Simulation summary

AuZn (P63/mmc) | RPBE (remark: doubtful: it includes the strain energy of another functional's geometry) | E_form: -0.13 eV atom⁻¹; vs lab value: AuZn (Pm-3m): formation enthalpy = -46.1 kJ/mol, or -0.239 eV/atom (298 K)
Y2Re4SiGeC2 (Amm2) | optB88-vdW (remark: doubtful: it includes the strain energy of another functional's geometry) | E_form: -0.40 eV atom⁻¹
orthorhombic palladium monogermanide | GGA-PBE (remark: doubtful: it includes the strain energy of another functional's geometry) | E_form: -0.44 eV atom⁻¹
α-NaHg | r²SCAN (remark: doubtful: it includes the strain energy of another functional's geometry) | E_form: -0.27 eV atom⁻¹; vs lab value: formation enthalpy = -47.3 kJ/mol (powder, 291 K, calorimetry)
Ag2AlF5 (P4/mmm) | GGA-PBEsol | E_form: -2.16 eV atom⁻¹
Mg2GeSiN4 (Pc) | PET-OMAD-S (machine-learned potential) | E_form: -1.00 eV atom⁻¹
Sc2AlN3 (C2/m) | GGA-PBE | E_form: -1.57 eV atom⁻¹
ilmenite cadmium metastannate (R-3) | AM05 | E_form: -1.39 eV atom⁻¹
cesium tin(IV) iodide double perovskite | r²SCAN (remark: doubtful: it includes the strain energy of another functional's geometry) | E_form: -1.22 eV atom⁻¹
L12 PtAu3 (Pm-3m) | GGA-PBE | E_form: 0.04 eV atom⁻¹
GeSb2SeTe3 (R3m), atomically thin sheet, 1 layer | LDA | E_form: -0.07 eV atom⁻¹
ScInN2 (Pmmn) | PET-MAD-S 1.6 (machine-learned potential) | E_form: -1.07 eV atom⁻¹
TiNbB4 (Immm) | GGA-PBEsol | E_form: -0.98 eV atom⁻¹
TaTi3O8 (Pmmm) | MACE-MPA-0 (machine-learned potential) | E_form: -3.11 eV atom⁻¹
Hf2TaS5Se (Cm) | PBE+D3(BJ) | E_form: -1.42 eV atom⁻¹
B2 MgAu | PET-MAD-S 1.6 (machine-learned potential) | E_form: -0.60 eV atom⁻¹